crystal & space group & system & theory & calculated largest energy gap near the Fermi level [eV] & calculated HOMO-LUMO gap [eV] & experiment \\
\hline
monoclinic ordered Si₀.₅Ge₂.₅N₄ & Pm & - & DFT (r2SCAN) & 2.806 & 2.806 & - \\
rutile-type manganous fluoride & - & neutral point defect Liᵢ, 24-atom host supercell & B3LYP & 3.959 & 0.000 & undoped MnF2 (rutile, P42/mnm): band gap 9.0 eV \\
AlGa3P4 & P-43m & Si substituting for Al, 1 in 4 & DFT-PBE & 1.561 & 0.000 & - \\
MgZn2O3 & P3m1 & - & hybrid DFT (HSE06) & 2.984 & 2.984 & MgZn2O3 (alloy, P63mc): band gap 3.99 eV (film, optical transmission) \\